First-principles data

Na2ZnSnS4 (space group I-42m)
functional: r2SCAN
formation enthalpy: -0.97 eV/atom

YSc2InN (space group P4/mmm), -0.75% uniaxial strain parallel to [110]
functional: LDA
volume: 18.1 Å³ per atom

HfPt2S2Se4 (space group P3m1)
functional: r2SCAN+D3(BJ)
volume: 21.9 Å³ per atom

TiPt2In (space group P4/mmm)
functional: HSE06
volume: 16.7 Å³ per atom

MnFe2Co3 (space group P4/mmm), under biaxial strain of +1.2% in the (110) plane
functional: LDA
density of states N(E) averaged over approximately E_F ± 0.2 eV: 0.337 states/eV per atom
spin polarization near E_F: 14.43 %
maximum local spin moment: 3.379 μ_B

BaGa4Zn3 (space group P4/mmm)
functional: PET-OMat-S (machine-learned potential)
volume: 21.4 Å³ per atom

SrAu2AgZn2 (space group P-3m1)
functional: HSE06
density of states N(E) averaged over approximately E_F ± 0.2 eV: 0.366 states/eV per atom

Zr6RhNi (space group Pm-3)
functional: PBEsol
volume: 19.0 Å³ per atom

In3Al3Sb2As4 (space group P3m1), under 1 GPa pressure
functional: r2SCAN
volume: 27.3 Å³ per atom

calcium telluride (space group P6_3/mmc), +1% uniaxial strain parallel to [1-100]
functional: PET-OMat-S+D3(BJ) (machine-learned potential)
volume: 31.7 Å³ per atom
experiment: unstrained CaTe (Fm-3m): volume = 31.93 Å³/atom (diffraction)

Mg3ZnO4 (space group C2/m), at 1.5 GPa
functional: HSE06
computed bandgap energy: 5.20 eV

AgZnAsS4 (space group I-4)
functional: HSE06
computed bandgap energy: 2.57 eV